Computed values

C16 NiZr₂ in I4/mcm, +0.75% strain applied along the [110] axis / hybrid DFT (HSE06) / volume: 18.3 Å³ per atom [observed: unstrained NiZr2 (I4/mcm): volume 18.32 Å³/atom (diffraction)]
AlGaP₂ in R3m, +0.75% biaxial strain parallel to (0001) / PET-OMAD-S (machine-learned potential) / volume: 20.5 Å³ per atom
Pd₂Au in Fm-3m / OFR2 / volume: 18.6 Å³ per atom
C54 TiSi2 in Fddd, +2.4% uniaxial strain along [001] / PET-OMat-S (machine-learned potential) / volume: 14.4 Å³ per atom [observed: unstrained TiSi2 (Fddd): volume 14.14 Å³/atom (diffraction)]
LuZr3N4 in Cmmm / DFT (r2SCAN) / volume: 12.3 Å³ per atom
Al₅P₂As₂Sb in R3m / r²SCAN+D3(BJ)-ATM / volume: 22.9 Å³ per atom
LiAg2SbS4 in I-4, +1% uniaxial strain along [110] / hybrid DFT (HSE06) / volume: 23.6 Å³ per atom
CuLuO₂ in R-3m, +1% biaxial strain parallel to (10-10) / DFT (r2SCAN) / volume: 14.6 Å³ per atom
ZnMg₃O₄ in Pmmm, under 8 GPa pressure / BLYP / volume: 9.6 Å³ per atom
AlSnGe2C3N in Pm / hybrid DFT (HSE06) / volume: 12.6 Å³ per atom
Hf₂InC (hafnium indium carbide) in R3m / DFT-PBEsol / volume: 17.2 Å³ per atom
MoW in Cmmm / AM05 / volume: 15.5 Å³ per atom
rock-salt ZnO in Fm-3m, +0.75% uniaxial strain along [001] / DFT (r2SCAN) / volume: 9.8 Å³ per atom [observed: unstrained ZnO (P63mc): volume 11.90 Å³/atom (293 K, diffraction)]
HgGeSe in Pmn2₁ / vdW-DF2 (remark: doubtful: it relaxed to a cell whose proportions differ from the given one's by over 8%) / volume: 33.9 Å³ per atom
HgNiYGe₂ in I-4m2 / MACE-MPA-0 (machine-learned potential) / volume: 19.4 Å³ per atom
tetradymite-type Sb2SeTe2 in R-3m / rVV10 / volume: 32.3 Å³ per atom [observed: volume 30.32 Å³/atom (302 K, diffraction)]
AlVCdO₄ in Imma / HISS / volume: 10.9 Å³ per atom
ZrHgCu₂Se₂Te₂ in Fmm2 / DFT (LDA) / volume: 25.7 Å³ per atom
Zn₂CsRbP₂ in P-3m1 / hybrid DFT (HSE06) / volume: 27.7 Å³ per atom
ZnMgSSe in Pmm2, +1% biaxial strain parallel to (001) / hybrid DFT (HSE06) / volume: 23.1 Å³ per atom
Ti2BC in Amm2 / r²SCAN+SOC / volume: 9.8 Å³ per atom
InAlPAs in R3m, +3% biaxial strain in the (0001) plane / DFT-PBEsol / volume: 25.1 Å³ per atom
SnSe₂ (tin(IV) selenide) in I-42d, -1.5% strain applied along the [110] axis / vdW-DF2 (remark: doubtful: it relaxed to a cell whose proportions differ from the given one's by over 8%) / volume: 35.0 Å³ per atom [observed: unstrained SnSe2 (P-3m1): volume 25.73 Å³/atom (diffraction)]
Ga₅InB₂Sb₈ in R3m / hybrid DFT (HSE06) / volume: 26.8 Å³ per atom